DFT results

At the r²SCAN level, Ruddlesden-Popper Sr2TiO4 (I4/mmm) (-2% biaxial strain in the (001) plane) shows a calculated VBM–CBM gap of 2.57 eV. As measured, unstrained Sr2TiO4 (I4/mmm) has a band gap of 3.52 eV (powder, 295 K, diffuse reflectance).
At the PBEsol level, B2 caesium iodide shows a calculated VBM–CBM gap of 3.82 eV. Experimentally, it has a band gap of 6.2 eV.
At the LDA level, half-Heusler VFeSb (at 4 GPa) shows a calculated VBM–CBM gap of 0.29 eV.
At the mBJ level, zinc monoxide (+1.5% axial strain in the [0001] direction) shows a calculated VBM–CBM gap of 2.60 eV. In experiments on unstrained ZnO (P63mc), the band gap is 3.2 eV (bulk).
At the HSE06@PBE level, rocksalt caesium hydride (Fm-3m) shows a calculated VBM–CBM gap of 3.12 eV. Experiment gives it a band gap of 4.4 eV (at zero pressure).
At the GW (G₀W₀@PBE) level, Sr2ZnN2 (I4/mmm) shows a calculated VBM–CBM gap of 1.68 eV.
At the optB88-vdW level, antifluorite dilithium telluride (Fm-3m) shows a calculated VBM–CBM gap of 3.09 eV.
At the SCAN level, α-GeTe (R3m) shows a calculated VBM–CBM gap of 0.40 eV. In experiments on it, the band gap is 0.6 eV (distorted rock salt).
At the LDA level, B1 zirconium(IV) carbide ((001) in-plane biaxial strain of -1.5%) shows a calculated VBM–CBM gap of 0.00 eV.
According to HSE06, 2H-SiC (P63mc) has a calculated VBM–CBM gap of 3.18 eV. Experimentally, it has a band gap of 3.2 eV (2H).
According to PBE0, AlBPSb (P3m1) has a calculated VBM–CBM gap of 2.03 eV.
At the r²SCAN level, Heusler ScPd2Al (Fm-3m) (on the lattice of ScPd2Ga) shows a calculated VBM–CBM gap of 0.00 eV.
At the PBE0@PBE level, wurtzite GaN (P63mc) (at 12 GPa) shows a calculated VBM–CBM gap of 4.33 eV. When GaN (2H, P63mc) at ambient pressure is measured, the band gap is 3.39 eV (direct).
According to PBE0@PBE, potassium lithium selenide (KLiSe) (P4/nmm) has a calculated VBM–CBM gap of 4.32 eV.
At the PBE level, lutetium zirconium boride (Lu2ZrB6) (R-3m) shows a calculated VBM–CBM gap of 0.00 eV.
According to GW (G₀W₀@PBE), aluminium antimonide (+3% [001] uniaxial strain, lateral dimensions fixed) has a calculated VBM–CBM gap of 1.62 eV. In the lab, unstrained AlSb (zincblende, F-43m) shows a band gap of 1.58 eV (300 K).
At the WC level, B2 rhodium aluminide (Pm-3m) (-1.5% [111] uniaxial strain, lateral dimensions fixed) shows a calculated VBM–CBM gap of 0.00 eV.
At the HSE06@PBE level, AlBAs2 (P-4m2) shows a calculated VBM–CBM gap of 1.31 eV.
At the PBEsol+D3(BJ) level, calcium magnesium sulfide (CaMgS2) (P4/mmm) shows a calculated VBM–CBM gap of 2.16 eV.
According to GW (G₀W₀@PBE), fluorite CdF2 (Fm-3m) (at 2.5 GPa) has a calculated VBM–CBM gap of 5.67 eV. In the lab, CdF2 (Fm-3m) at ambient pressure shows a band gap of 8.0 eV (approximate value).
According to HSE06@PBE, α-lithium metagallate (cell parameters taken from LiRhO2) has a calculated VBM–CBM gap of 4.70 eV. When unstrained LiGaO2 (Pna21) is measured, the band gap is 5.6 eV (powder, optical band gap).
According to PBE, InBAs2 (R3m) has a calculated VBM–CBM gap of 0.00 eV.
According to LDA, intermetallic Cu2Al3 (P-3m1) has a calculated VBM–CBM gap of 0.00 eV.
At the r2SCAN+D3(BJ) level, cesium tin phosphide (CsSnP) (P4/nmm) shows a calculated VBM–CBM gap of 0.84 eV.